Within MACE-MPA-0+D3(BJ) (machine-learned potential), ordered Cd0.5Zn0.5S0.5Se0.5 (space group P3m1) (remark: without LO-TO splitting) is found to have a highest-frequency Γ mode without LO–TO splitting of 272 1/cm.
the lithium scandium ruthenium oxide LiScRu2O6 (space group I-42m) was studied in DFT (PBEsol), where its crystallographic density D_x equals 5.439 g/cc, its mean nearest-neighbour (NN) spacing equals 1.986 angstrom, its length of lattice vector a equals 5.402 angstrom, its unit cell dimension c equals 7.324 angstrom and its avg. NN distance at the Li site (20 neighbors) equals 2.927 angstrom.
cubic LaAlO3 (space group Pm-3m) (+1.6% uniaxial strain along [111]) was studied in GW (G0W0@PBE), where its calculated band gap equals 4.70 eV. Experimentally, unstrained LaAlO3 (perovskite) has a band gap of 5.6 eV (d-state bandgap).
ordered In0.5Ga0.5P (space group P3m1) (under biaxial strain of +1.5% in the (0001) plane) was studied in GFN1-xTB (tight binding), where its average volume per atom equals 24.7 Å3/atom.
Within RPBE, ZnTe (space group F-43m) (+1.6% uniaxial strain along [001]) is found to have an average volume per atom of 30.7 Å3/atom. As measured, unstrained ZnTe (F-43m) has a volume of 28.22 Å³/atom (diffraction).
ordered Ba4BiAs0.5P0.5 (space group Amm2) was studied in PBEsol+D3(BJ) (remark: doubtful: it includes the strain energy of another functional's geometry), where its formation energy from the elements equals -0.78 eV/atom.
Within rev-vdW-DF2, Ni2Sb2S3Se3 (space group R3) is found to have an average volume per atom of 21.9 Å3/atom.
GeSb2Se4 (space group R3m) was studied in HSEsol (remark: doubtful), where its calculated smallest direct gap equals 0.335 eV.
Within PET-MAD-S 1.6 (machine-learned potential), Sn4S7Se (space group R3m) (remark: without LO-TO splitting) is found to have a highest-frequency Γ mode without LO–TO splitting of 320 1/cm.
Within r2SCAN+D3(BJ), SrPbH4 (space group P4/nmm) is found to have an electron band mass of 0.15 m0.
delafossite copper aluminum oxide (space group R-3m) was studied in SevenNet-0 (machine-learned potential), where its average volume per atom equals 10.2 Å3/atom. Experimentally, CuAlO2 (R-3m) has a volume of 10.04 Å³/atom (diffraction).
1T-titanium diselenide (under biaxial strain of -1.2% in the (0001) plane) was studied in LDA+SOC, where its D(E) averaged from about 0.2 eV below to about 0.2 eV above E_F equals 0.338 states/eV per atom and its average Fermi velocity equals 4.401 10⁵ m/s.
Within DFT (PBE), intermetallic CdIn (space group Cmmm) is found to have a length of lattice vector a of 4.469 angstrom, a length of lattice vector b of 14.17 angstrom, a unit cell dimension c of 4.807 angstrom, a crystallographic density D_x of 7.435 g/cc, a mean nearest-neighbour (NN) spacing of 3.230 angstrom and a minimum nearest-neighbour distance for In of 3.234 angstrom.
ordered Ge0.75Sn0.25 (space group P2_1/m) (under biaxial strain of -0.8% in the (001) plane) was studied in DFT-LDA, where its D(E) averaged from about 0.2 eV below to about 0.2 eV above E_F equals 0.106 states/eV per atom, its elastic strain energy equals 1.336 meV/atom and its average in-plane stress (σ_xx + σ_yy)/2 (tensile > 0) equals -1.095 GPa.
Within DFT-LDA, lithium gallate (space group P4/mmm) (ε = +1.6% along [001], all other strain components zero) (remark: without LO-TO splitting) is found to have a highest-frequency Γ mode without LO–TO splitting of 640 1/cm.
LiSbZr2O6 (space group P4/mmm) was studied in DFT (PBE), where its lowest zone-centre optic mode frequency (negative when imaginary) equals -246.1 1/cm.